DFT results

| crystal | measured | method | theoretical minimum direct band gap [eV] |
|---|---|---|---|
| beta-InSe | band gap 1.34 eV (single crystal, 17 K, optical absorption edge) | HSE06@PBE | 0.990 |